DFT results

ordered WGe0.5Si1.5 (No. 109) was studied in GGA-PBE (remark: doubtful), where its average DOS within approximately ±0.4 eV of the Fermi level equals 0.155 states/eV per atom. Within GGA-PBEsol, Ti4Al2CN (No. 164) (on the lattice of Zr4Al2CN) is found to have a nearest-neighbor distance averaged over all atoms of 2.409 Å and an average distance from the Ti site to its 3 nearest neighbors of 2.175 Å. titanium orthosilicate (TiSiO4) (No. 65) (at 5 GPa) was studied in GGA-PBE, where its theoretical energy band gap equals 1.15 eV. Within GGA-PBE, ordered Sn0.25Si0.75C (No. 156) (+0.75% biaxial strain in the (0001) plane) is found to have a volume per atom of 12.0 Å³/atom. V3TaNb2C6 (No. 174) (+2.4% shear strain between [11-20] and [1-100]) was studied in MACE-MPA-0 (machine-learned potential), where its strain energy equals 0.941 meV per atom and its tangential stress equals 1.078 GPa. Al4TeSeS2 (P3m1) was studied in rVV10 (remark: doubtful: it includes the strain energy of another functional's geometry), where its formation energy per atom equals -0.72 eV/atom. In experiments on unstrained Zn2InGaO5 (P63/mmc), the electron mass is 0.2 m_e (Seebeck coefficient against carrier density). Zn2InGaO5 (No. 194) (+3% biaxial strain in the (0001) plane) was studied in PBE+D3(BJ), where its electron effective mass equals 0.19 m0. In2GaAlO6 (No. 146) was studied in SevenNet-0 (machine-learned potential) (remark: without LO-TO splitting), where its highest-frequency Γ mode without LO–TO splitting equals 626 cm-1. Within MACE-MPA-0 (machine-learned potential), Ta3CN2 (No. 38) (-1.5% biaxial strain in the (001) plane) is found to have a strain energy of 5.462 meV per atom and an average in-plane stress (tensile positive) of -5.231 GPa. In the lab, ScNbO4 (monoclinic wolframite-type, P2/c) at ambient pressure shows a band gap of 4.8 eV (powder, UV-vis diffuse reflectance). scandium niobate (ScNbO4) (No. 115) (at 12 GPa) was studied in GLLB-SC, where its theoretical energy band gap equals 4.02 eV. Within vdW-DF, Y4MgZnSe8 (No. 216) (at 1 GPa) is found to have a theoretical minimum direct energy gap of 0.843 eV. Experimentally, SrTiO3 (Pm-3m) at ambient pressure has a volume of 11.91 Å³/atom (diffraction). tausonite (strontium titanate) (at 4 GPa) was studied in revPBE, where its volume per atom equals 12.1 Å³/atom. Fe3CoPtNi (P4mm) (-0.5% biaxial strain in the (001) plane) was studied in GGA-PBEsol, where its average DOS within approximately ±0.2 eV of the Fermi level equals 0.971 states/eV per atom, its spin polarization P close to the Fermi level equals -62.78 %, its highest spin moment of any atom equals 2.740 μ_B, its strain energy equals 0.385 meV per atom and its average in-plane stress (tensile positive) equals -0.817 GPa. Within WC, Cd3SnTe4 (No. 221) is found to have an average DOS within approximately ±0.2 eV of the Fermi level of 0.210 states/eV per atom. Sb2S2Te (No. 139) (at 2 GPa) was studied in GGA-PBEsol (remark: without LO-TO splitting), where its highest-frequency Γ mode without LO–TO splitting equals 303 cm-1. Within HSE, Ca3VO4 (No. 221) is found to have a highest spin moment of any atom of 2.616 μ_B. CdZnSSe (No. 156) was studied in Stillinger-Weber (force field), where its lowest zone-center optical phonon frequency (negative if imaginary) equals 93.66 cm-1. Mg2Sn2STe3 (Pmmm) was studied in GGA-PBEsol, where its volume per atom equals 26.7 Å³/atom. Within GGA-PBEsol, YNbFe4 (No. 216) is found to have a formation energy per atom of -0.08 eV/atom. Within GGA-PBE, HfZrVN3 (No. 156) (remark: doubtful) is found to have an average DOS within approximately ±0.2 eV of the Fermi level of 0.522 states/eV per atom. MnCoB (No. 69) was studied in revPBE (remark: doubtful: it includes the strain energy of another functional's geometry), where its formation energy per atom equals -0.30 eV/atom. Within GGA-PBE, Li2TaNbO6 (No. 146) is found to have a theoretical minimum direct energy gap of 3.547 eV. Pb4SSe2Te (No. 12) was studied in PET-OMAD-S (machine-learned potential), where its formation energy per atom equals -0.48 eV/atom. AlRu (No. 221) (on the lattice of AlNi) was studied in r²SCAN, where its average DOS within approximately ±0.2 eV of the Fermi level equals 0.634 states/eV per atom and its average vF equals 6.709 10⁵ m/s. Within MACE-MPA-0 (machine-learned potential), GeAs2S2Te2 (Cm) is found to have a formation energy per atom of -0.02 eV/atom. As measured, BaB6 (Pm-3m) has a volume of 11.11 Å³/atom (diffraction). Within MS2, BaB6 (Pm-3m) is found to have a volume per atom of 11.0 Å³/atom. Experimentally, LiIn (Fd-3m) has a volume of 19.53 Å³/atom (diffraction). Within MACE-MPA-0 (machine-learned potential), LiIn (Pm-3m) is found to have a volume per atom of 19.5 Å³/atom. Within PET-OMAD-S (machine-learned potential), In2GaAlSb4 (No. 6) is found to have a lowest zone-center optical phonon frequency (negative if imaginary) of 30.10 cm-1. Within GGA-PBEsol, Mn2SiTeO7 (No. 8) (-1.6% biaxial strain in the (001) plane) is found to have a maximum first-shell Si–neighbour separation r_max of 1.858 Å and a perpendicular strain ε⊥ along the (001) normal of 0.830 %. Within LDA, W4GaAlC2 (No. 187) (+1% uniaxial strain along [0001], other dimensions held) is found to have an average DOS within approximately ±0.2 eV of the Fermi level of 0.565 states/eV per atom. ordered Ge0.5Si0.5O2 (No. 69) was studied in r²SCAN (remark: doubtful), where its mh* (harmonic average over directions) equals 1.739 m0. Within GGA-PBEsol, VW2Ge3Si3 (No. 8) is found to have a lattice parameter a of 12.54 Å, a unit cell dimension b of 3.234 Å, a cell parameter along the c axis of 7.983 Å, a mass per unit volume of 9.576 g/cc, a nearest-neighbor distance averaged over all atoms of 2.587 Å and an interaxial angle β in the conventional cell of 129.5 degrees.